Calculated properties

We ran hybrid DFT (HSE06) on B2 MnNi [Pm-3m] (+4.5% [111] uniaxial strain, lateral dimensions fixed) and found that its net magnetic moment μ is 2.50 Bohr magnetons per atom.
When Pb2Fe [Fmmm] is calculated with hybrid DFT (HSE06), the net magnetic moment μ is 0.00 Bohr magnetons per atom.
When FeSc3O [Pm-3m] is calculated with hybrid DFT (HSE06), the net magnetic moment μ is 0.26 Bohr magnetons per atom.
When MnHfO3 [R-3] is calculated with B3PW91, the net magnetic moment μ is 0.00 Bohr magnetons per atom.
When Cd2MnI5Cl [Cm] (+3% uniaxial strain along [100], other dimensions held) is calculated with LDA+U, the net magnetic moment μ is 0.56 Bohr magnetons per atom.
When L12 trinickel aluminide is calculated with DFT (r2SCAN), the net magnetic moment μ is 0.22 Bohr magnetons per atom. In the lab, it shows a saturation moment per atom of 0.0575 μB (L12).
When Rh10NiPt [I4/mmm] is calculated with WC, the net magnetic moment μ is 0.00 Bohr magnetons per atom.
When Fe3Ni2 [Immm] is calculated with rev-vdW-DF2, the net magnetic moment μ is 1.72 Bohr magnetons per atom. As measured, Fe0.6Ni0.4 (alloy, Fm-3m) has a saturation moment per atom of 1.82 μB.
We ran DFT (PBEsol) on Co4PtNi [P6/mmm] (at 3 GPa) and found that its net magnetic moment μ is 1.33 Bohr magnetons per atom.
We ran r²SCAN+SOC on rubidium hexafluororuthenate(V) (RbRuF6) [R-3m] and found that its net magnetic moment μ is 0.37 Bohr magnetons per atom.
We ran PBEsol+SOC on ErCsS2 [R-3m] and found that its net magnetic moment μ is 0.71 Bohr magnetons per atom.
We ran B1WC on FeCsF6 [R-3m] (in the unit cell of CsOsF6) and found that its net magnetic moment μ is 0.38 Bohr magnetons per atom.
When chromium diselenide (CrSe2) [P-3m1] is calculated with r²SCAN+rVV10, the net magnetic moment μ is 0.77 Bohr magnetons per atom.
When ZnNiCo2N [P4/mmm] is calculated with DFT (PBEsol), the net magnetic moment μ is 0.25 Bohr magnetons per atom.
We ran DFT (LDA) on Ga3Co6NbTi2 [Immm] and found that its net magnetic moment μ is 0.28 Bohr magnetons per atom.
We ran AM05 on layered perovskite dirubidium manganese tetrafluoride (remark: not the ground state) and found that its net magnetic moment μ is 0.71 Bohr magnetons per atom.
We ran TM on PtIrCu2 [Fm-3m] (on the lattice of PtAgCu2) and found that its net magnetic moment μ is 0.27 Bohr magnetons per atom.
We ran TASK on SnMnLi2Se4 [I-4] (+3% equibiaxial strain in (001)) and found that its net magnetic moment μ is 0.00 Bohr magnetons per atom.
When Sr2Fe2MnCoSi4 [C222] is calculated with DFT (PBEsol), the net magnetic moment μ is 0.18 Bohr magnetons per atom.
We ran mBEEF on RuCaBa2O6 [I4/m] (remark: not the ground state) and found that its net magnetic moment μ is 0.20 Bohr magnetons per atom.
We ran PBEsol+SOC on Pb2VCl6 [C2/m] and found that its net magnetic moment μ is 0.33 Bohr magnetons per atom.
When AlCu2Ni [F-43m] (in the unit cell of PtCu2Al) is calculated with DFT (PBEsol), the net magnetic moment μ is 0.00 Bohr magnetons per atom.
We ran PBEsol+SOC on Co3HoB2 [P6/mmm] (+3% [11-20] uniaxial strain, lateral dimensions fixed) (remark: doubtful: the cells may be in different spin or electronic states, so their differences needn't come from the stated change) and found that its net magnetic moment μ is 0.64 Bohr magnetons per atom. Experiment gives unstrained Co3HoB2 (P6/mmm) a saturation moment per atom of 1.627 μB (magnetization at 4.2 K up to 7 T).
We ran AM05+U+SOC on Mg3Mn3Se4Te2 [P3m1] (+3% biaxial strain in the (0001) plane) (remark: not the ground state) and found that its net magnetic moment μ is 1.25 Bohr magnetons per atom.